Simulation summary

formula  space group  case  method  result  measured
Mg₂AuIn  Pmm2  (010) in-plane biaxial strain of +2%  GGA-PBE  DOS within ~0.2 eV of E_F 0.346 states/eV per atom; Fermi velocity averaged over the Fermi surface 9.961 10⁵ m/s; ⟨σ_∥⟩ (tension positive) 1.413 GPa  -
LaYTa₂O₈  P2  -  MACE-MPA-0 (machine-learned potential)  Voigt–Reuss–Hill shear modulus 57.46 GPa; aggregate Young's modulus Y (VRH) 149.9 GPa; ν_VRH 0.304; isotropic aggregate V_P 5.259 km s⁻¹; aggregate shear-wave velocity V_S 2.788 km s⁻¹; elastic Debye temperature θ_D 390.2 K  -
WCo₂  Fd3̄m  -  SevenNet-0 (machine-learned potential)  lowest optical-branch frequency at the BZ center (negative for an imaginary mode) -96.44 cm-1  -
gamma-Y₂Si₂O₇  -  (001) in-plane biaxial strain of -2.25%  PET-OMat-S (machine-learned potential)  strain energy E_s 9.308 meV/atom; ⟨σ_∥⟩ (tension positive) -5.058 GPa  -
VSi  Amm2  -  GGA-PBE  volume 13.3 Å³ per atom  -
δ-WN  -  at p = 16 GPa  r²SCAN  volume 9.8 Å³ per atom  WN (P-6m2) at ambient pressure: volume = 10.23 Å³/atom (diffraction)
KLaTa2O6  P4/mmm  -  GGA-PBEsol  theoretical energy band gap 0.00 eV  -
Ta₃VSe₁₀  Pm  -  revPBE  volume 28.3 Å³ per atom  -